DFT results

When niobium digermanide (No. 70) is calculated with r2SCAN, the electron-phonon interaction constant lambda is 0.502 and the mean free path le of conduction electrons at 300 K is 5.266 nm. Experiment gives NbGe2 (P6222) an electron–phonon coupling constant of 0.51 (by McMillan's formula from the critical temperature, from the heat capacity, on a single crystal).
We ran PBEsol on tungsten diphosphide (No. 12) (+3.6% [100]/[010] shear strain) and found that its electron-phonon interaction constant lambda is 0.329 and its mean free path le of conduction electrons at 300 K is 6.195 nm.
We ran r2SCAN on PtNiSi2 (No. 26) (at the lattice parameters of CoNiSi2) and found that its electron-phonon interaction constant lambda is 0.316 and its mean free path le of conduction electrons at 300 K is 9.874 nm.
We ran r2SCAN on YPd4Ag (No. 216) and found that its electron-phonon interaction constant lambda is 0.470 and its mean free path le of conduction electrons at 300 K is 4.505 nm.
When Ru2Rh (No. 139) is calculated with PBEsol (remark: doubtful), the electron-phonon interaction constant lambda is 0.500.
We ran r2SCAN on Cu2STe (No. 115) (biaxial ε∥ = +0.8%, (100) plane) and found that its electron-phonon interaction constant lambda is 0.412 and its mean free path le of conduction electrons at 300 K is 6.975 nm.
We ran r2SCAN on TiVW2 (No. 216) and found that its electron-phonon interaction constant lambda is 0.614 and its mean free path le of conduction electrons at 300 K is 4.034 nm.
When NiRh2 (No. 71) is calculated with r2SCAN, the electron-phonon interaction constant lambda is 0.410 and the mean free path le of conduction electrons at 300 K is 4.361 nm.
We ran PBEsol on Si3C (No. 31) (remark: doubtful) and found that its electron-phonon interaction constant lambda is 0.430 and its mean free path le of conduction electrons at 300 K is 8.785 nm.
We ran PBEsol on Cd5Cu (Pmmm) (on the lattice of Ag5Cu) and found that its electron-phonon interaction constant lambda is 0.254 and its mean free path le of conduction electrons at 300 K is 24.92 nm.
When Ti2VSi6 (No. 21) is calculated with r2SCAN, the electron-phonon interaction constant lambda is 0.247 and the mean free path le of conduction electrons at 300 K is 13.75 nm.
When BaLaSi2 (No. 63) is calculated with r2SCAN, the electron-phonon interaction constant lambda is 0.337 and the mean free path le of conduction electrons at 300 K is 4.185 nm.
When Ca2Ag3 (Immm) is calculated with r2SCAN, the electron-phonon interaction constant lambda is 0.241 and the mean free path le of conduction electrons at 300 K is 14.53 nm.
When YNi2B2C (I4/mmm) (-2.4% biaxial strain in the (100) plane) is calculated with r2SCAN, the electron-phonon interaction constant lambda is 0.547 and the mean free path le of conduction electrons at 300 K is 4.799 nm.
When TiW2MoSi8 (No. 65) is calculated with r2SCAN, the electron-phonon interaction constant lambda is 0.208 and the mean free path le of conduction electrons at 300 K is 12.29 nm.
When MoCu (No. 11) (at the lattice parameters of MoAg) is calculated with PBEsol, the electron-phonon interaction constant lambda is 0.495 and the mean free path le of conduction electrons at 300 K is 4.861 nm.
We ran PBEsol on RuIr3 (Cmmm) and found that its electron-phonon interaction constant lambda is 0.430 and its mean free path le of conduction electrons at 300 K is 7.928 nm.
We ran PBEsol on tantalum disilicide (No. 63) and found that its electron-phonon interaction constant lambda is 0.711 and its mean free path le of conduction electrons at 300 K is 3.622 nm.
We ran r2SCAN on TaW4Ti (Cmm2) and found that its electron-phonon interaction constant lambda is 1.115 and its mean free path le of conduction electrons at 300 K is 5.805 nm.
When orthorhombic osmium diboride (No. 59) is calculated with r2SCAN, the electron-phonon interaction constant lambda is 0.486 and the mean free path le of conduction electrons at 300 K is 6.828 nm. Experimentally, it has an electron–phonon coupling constant of 0.41 (orthorhombic, ceramic, by McMillan's formula, heat capacity and Tc).
We ran r2SCAN on WC-type NbN (P-6m2) (-2% biaxial strain in the (10-10) plane) (remark: doubtful) and found that its electron-phonon interaction constant lambda is 0.090 and its mean free path le of conduction electrons at 300 K is 26.68 nm. As measured, unstrained NbN (phase not stated) has an electron–phonon coupling constant of 0.95 (femtosecond pump-probe reflectivity).
We ran r2SCAN on IrCu2 (No. 71) and found that its electron-phonon interaction constant lambda is 0.300 and its mean free path le of conduction electrons at 300 K is 12.71 nm.
When Ti4AuIn3 (P4/mmm) (on the lattice of Zr4AuIn3) is calculated with PBEsol (remark: doubtful), the electron-phonon interaction constant lambda is 0.350.
We ran r2SCAN on Hf3TaNi2 (No. 42) and found that its electron-phonon interaction constant lambda is 0.471 and its mean free path le of conduction electrons at 300 K is 2.554 nm.
When Cd4LaY (F-43m) (on the lattice of Mg4LaY) is calculated with PBEsol, the electron-phonon interaction constant lambda is 0.729 and the mean free path le of conduction electrons at 300 K is 2.849 nm.
When CuAl5 (Pmmm) is calculated with r2SCAN, the electron-phonon interaction constant lambda is 0.427 and the mean free path le of conduction electrons at 300 K is 16.12 nm.
When La4CS2 (No. 65) is calculated with r2SCAN, the electron-phonon interaction constant lambda is 0.316 and the mean free path le of conduction electrons at 300 K is 5.318 nm.
We ran PBEsol on La5Al (Cmmm) (remark: doubtful) and found that its electron-phonon interaction constant lambda is 1.514 and its mean free path le of conduction electrons at 300 K is 1.185 nm.
When ZrVWSi6 (No. 42) is calculated with r2SCAN, the electron-phonon interaction constant lambda is 0.348 and the mean free path le of conduction electrons at 300 K is 8.331 nm.
We ran r2SCAN on ScHfRuCu (F-43m) and found that its electron-phonon interaction constant lambda is 0.258 and its mean free path le of conduction electrons at 300 K is 8.882 nm.
When Zr2PtCuAl4 (No. 38) is calculated with r2SCAN, the electron-phonon interaction constant lambda is 0.414 and the mean free path le of conduction electrons at 300 K is 5.113 nm.
We ran r2SCAN on Rh2ZnAl (No. 225) and found that its electron-phonon interaction constant lambda is 0.103 and its mean free path le of conduction electrons at 300 K is 37.60 nm.